Crystal	Symmetry	Case	measured	Functional	Remark	Result
Ba3GeO	Imma, no. 74	-	-	r²SCAN	-	formation enthalpy -1.5 eV atom⁻¹
LuInGa2N4	I-4	-	-	GGA-PBEsol	-	bulk modulus B 155 GPa
Li2RbSb	Fm-3m, no. 225	-	-	GGA-PBEsol	-	V/N 25 Å³/atom
Cl6KRe	R-3, no. 148	-	-	PET-OMat-S (machine-learned potential)	doubtful: it relaxed to a cell whose proportions differ from the given one's by over 8%	G_Hill 2.19 GPa; isotropic Young's modulus in the Voigt–Reuss–Hill (VRH) scheme 5.90 GPa; stiffness matrix element C11 6.54 GPa; stiffness matrix element C12 3.87 GPa; stiffness matrix element C13 6.87 GPa; stiffness matrix element C33 23.14 GPa
Al2In2NP3	Pmm2, no. 25	+1.5% [010] uniaxial strain	-	HISS	-	calculated Eg 1.2 eV
CuGeSbTe	R3m, no. 160	+2.4% shear deformation between [0001] and [11-20]	-	r²SCAN	-	electronic density of states near the Fermi level (within about 0.2 eV) 0.179 states/eV per atom; Fermi-surface average of vF 4.948 10⁵ m/s; strain-induced change in total energy 1.199 meV/atom; τ 0.585 GPa
AlTe	R-3m, no. 166	-1.5% (0001) biaxial strain	-	GW (G0W0@PBEsol)	-	calculated Eg^dir 2.836 eV
GeK2MgO4	I-4, no. 82	-	-	BLYP+U	doubtful	harmonic mean of the directional hole effective masses 4.229 m_e
NiAs-type AlAs	P63/mmc, no. 194	+2.4% (0001) biaxial strain, out-of-plane dimension fixed	unstrained AlAs (zinc blende, F-43m): highest zone-centre phonon 363 cm⁻¹ (Raman)	GFN1-xTB (tight binding)	doubtful: it relaxed to a cell whose proportions differ from the given one's by over 8%; without LO-TO splitting	highest optical phonon frequency at Γ 262 1/cm
CsInS2	C2/c, no. 15	-	-	HSE	-	calculated Eg^dir 3.571 eV
B2BiP	R3m, no. 160	-	-	DFT-LDA	-	calculated Eg 0.0 eV
Mg2O7Ta2	C2/m, no. 12	-	-	optB86b-vdW+U	-	V/N 14 Å³/atom
Al2BrIS2	Cm, no. 8	-	-	PET-OMat-S+D3(BJ) (machine-learned potential)	-	bulk modulus B 15 GPa
Ag2GaAl2	P-3m1	-	-	SevenNet-l3i5 (machine-learned potential)	without LO-TO splitting	highest optical phonon frequency at Γ 256 1/cm
Y2Si2Se7	C2/m	-	-	BEEF-vdW	-	lowest ω_opt(Γ) (< 0 if imaginary) -132.0 1/cm
S6Se2Sn3Ti	R-3m, no. 166	-	-	r²SCAN	-	V/N 24 Å³/atom